| Crystal | Space group | System | experiment | Method | Remark | Result |
|---|---|---|---|---|---|---|
| BAlPBi | R3m | pressure: 4 GPa | - | r²SCAN+D3(BJ) | - | density of states within about 0.2 eV of the Fermi level 0.291 states/eV per atom; mean Fermi velocity 9.862 10⁵ m/s |
| TiVO₄ | I4̄m2 | pressure: 12 GPa | - | DFT (PBEsol) | - | lattice constant a 3.730 Å; lattice constant c 8.750 Å; density 4.442 g/cm³; mean distance to the nearest neighbour 1.882 Å; shortest distance from O to its first shell of neighbours 1.877 Å; longest distance from O to its first shell of neighbours 1.974 Å |
| CdI₂ | R3̄m | - | CdI2 (CdI2 type, P-3m1): bulk modulus = 18.04 GPa (298 K, isothermal, Hill average of single-crystal elastic constants, Brillouin scattering) | SevenNet-0+D3(BJ) (machine-learned potential) | - | bulk modulus 18 GPa |
| AgTlTeO3 | Iba2 | +2.25% shear strain between [100] and [010] | - | rev-vdW-DF2 | - | computed band gap 2.04 eV |
| CdSn₃O₄ | Pm3̄m | - | - | DFT (PBEsol) | - | lowest optical phonon at the zone centre (negative if imaginary) -320.0 cm⁻¹ |
| WMo₃S₈ | P6̄m2 | - | - | WC | doubtful: it includes the strain energy of another functional's geometry | formation energy -0.96 eV/atom |
| 27R-SiC | R3m | - | SiC (α, P63mc): electron mass = 0.6 m_e (averaged effective mass) | DFT (PBEsol) | - | electron effective mass 0.39 m_e |
| SnCSi2O8 | Imm2 | - | - | mBJ | - | electron effective mass 0.40 m_e |
| Cs₄LiAgV₂O₈ | Cm | ε_[100] = +1.5%, uniaxial | - | MACE-MPA-0 (machine-learned potential) | - | energy relative to the unstrained cell 0.194 meV/atom; uniaxial stress, positive in tension 0.199 GPa |
| CsV3SbO9 | Pmn21 | - | - | PBE+U | - | formation energy -2.29 eV/atom |
| Ni₃Sn₄ | C2/m | ε_biax = -2% in the (100) plane | - | DFT (PBEsol) | - | longest distance from Ni to its first shell of neighbours 2.778 Å; strain normal to the (100) plane 2.124 % |
| Al₃Pt₂ | P3̄m1 | - | formation enthalpy = -475 kJ/mol, or -0.9846 eV/atom (quoted from the de Boer and Pretorius compilations) | MACE-MPA-0 (machine-learned potential) | - | formation energy -0.99 eV/atom |
| NaBiTe₂ | I4₁/amd | [110]–[001] shear strain: +4.5% | - | hybrid DFT (HSE06) | doubtful: the cells may differ in a second way, such as a distortion that only some of them made, so their differences needn't come from the stated change | computed smallest direct gap 1.041 eV |
| HfTi2NiSi4 | Pm | -0.5% uniaxial strain along [001] | - | DFT (PBE) | - | density of states within about 0.2 eV of the Fermi level 0.505 states/eV per atom |
| SnSiO₄ | Cmmm | +1% biaxial strain parallel to (010), zero out-of-plane strain | - | DFT (PBEsol) | - | computed band gap 1.80 eV |
| NaLiTaNbO₆ | R3 | - | - | RPBE | doubtful: it includes the strain energy of another functional's geometry | formation energy -2.44 eV/atom |